First-principles data

We ran r2SCAN on Nb2MoN3 [P-6m2] and found that its average DOS within approximately ±0.4 eV of the Fermi level is 0.303 states/eV per atom. We ran optB88-vdW on Au_Ni in rhombohedral CoNiSi4 [#166] (1 in every 4 substituted) and found that its average DOS within approximately ±0.4 eV of the Fermi level is 0.191 states/eV per atom. When orthorhombic Ni2CuAl3 [#65] is calculated with PBEsol, the average DOS within approximately ±0.4 eV of the Fermi level is 0.298 states/eV per atom. We ran GFN1-xTB (tight binding) on hexagonal ZrMoS4 [#187] (remark: doubtful: it relaxed to a cell whose proportions differ from the given one's by over 8%) and found that its average DOS within approximately ±0.4 eV of the Fermi level is 0.218 states/eV per atom. We ran r2SCAN on P_C in cubic Na5C3N6 [#229] (1 in every 6 substituted) (remark: doubtful) and found that its average DOS within approximately ±0.4 eV of the Fermi level is 0.211 states/eV per atom. When Sn_Ge[0] in tetragonal La4InSnGe4 [#83] (periodic cell with 30 atoms) is calculated with r2SCAN+SOC, the average DOS within approximately ±0.4 eV of the Fermi level is 0.438 states/eV per atom. When monoclinic Hf2ZrTiSi8 [#6] is calculated with LDA, the average DOS within approximately ±0.4 eV of the Fermi level is 0.251 states/eV per atom. When hexagonal nickel nitride is calculated with LDA, the average DOS within approximately ±0.4 eV of the Fermi level is 0.718 states/eV per atom. When Te_Se in a sheet of NbSSe (1 in every 12 substituted) is calculated with PBE (remark: doubtful: the average over energy may be far from the value at the Fermi level itself, and can even change the other way), the average DOS within approximately ±0.4 eV of the Fermi level is 0.673 states/eV per atom. When rhombohedral CdSiCTe [#160] is calculated with PBEsol, the average DOS within approximately ±0.4 eV of the Fermi level is 0.205 states/eV per atom. When cubic ZrW2 [#227] is calculated with rev-vdW-DF2, the average DOS within approximately ±0.4 eV of the Fermi level is 0.487 states/eV per atom. We ran r2SCAN on tetragonal In3AsP2 [#99] and found that its average DOS within approximately ±0.4 eV of the Fermi level is 0.350 states/eV per atom. We ran GFN1-xTB (tight binding) on Si_C[0] in tetragonal CSi3 [#115] (periodic cell with 32 atoms) and found that its average DOS within approximately ±0.4 eV of the Fermi level is 0.107 states/eV per atom. When tetragonal TaNbW2CN3 [#99] is calculated with LDA, the average DOS within approximately ±0.4 eV of the Fermi level is 0.372 states/eV per atom and the formation energy referenced to the P4mm phases of TaNb3CN3 and TaW3CN3 is -5.190 meV per atom. We ran SCAN on TiSiGe [Fdd2] and found that its average DOS within approximately ±0.4 eV of the Fermi level is 0.339 states/eV per atom. When rhombohedral Li4Au2GaPb [#160] is calculated with r2SCAN, the average DOS within approximately ±0.4 eV of the Fermi level is 0.276 states/eV per atom. When rhombohedral HfNb2TiSi4 [#160] is calculated with PBEsol, the average DOS within approximately ±0.4 eV of the Fermi level is 0.547 states/eV per atom. When V_Sb[0] in tetragonal LiSb [#123] (periodic cell with 32 atoms) is calculated with PBEsol (remark: doubtful), the average DOS within approximately ±0.4 eV of the Fermi level is 0.297 states/eV per atom. When nickel (Ni) is calculated with rev-vdW-DF2, the average DOS within approximately ±0.4 eV of the Fermi level is 1.552 states/eV per atom, the spin polarization near E_F is -61.59 % and the maximum local spin moment is 0.598 Bohr magnetons. As measured, it has an ordered moment of 0.6 μB (for Ni, reduced to saturation at 0 K). When Li_Pd[0] in Heusler LiPd2Ge (periodic cell with 32 atoms) is calculated with r2SCAN+D3(BJ) (remark: doubtful: the average over energy may be far from the value at the Fermi level itself, and can even change the other way), the average DOS within approximately ±0.4 eV of the Fermi level is 0.369 states/eV per atom. We ran PBE on V_Ni[0] in tetragonal TiNiCu [#107] (periodic cell with 27 atoms) and found that its average DOS within approximately ±0.4 eV of the Fermi level is 0.567 states/eV per atom. When Pb_B (site 3 of 5) in trigonal GaB5P3As3 [#156] (1 in every 15 substituted) is calculated with PBEsol, the average DOS within approximately ±0.4 eV of the Fermi level is 0.133 states/eV per atom. We ran r2SCAN on rhombohedral Ti3HfCN3 [#160] and found that its average DOS within approximately ±0.4 eV of the Fermi level is 0.345 states/eV per atom. When Sb_W in trigonal ordered W0.25Mo0.75N [#164] (1 in every 4 substituted) is calculated with PBE, the average DOS within approximately ±0.4 eV of the Fermi level is 0.406 states/eV per atom.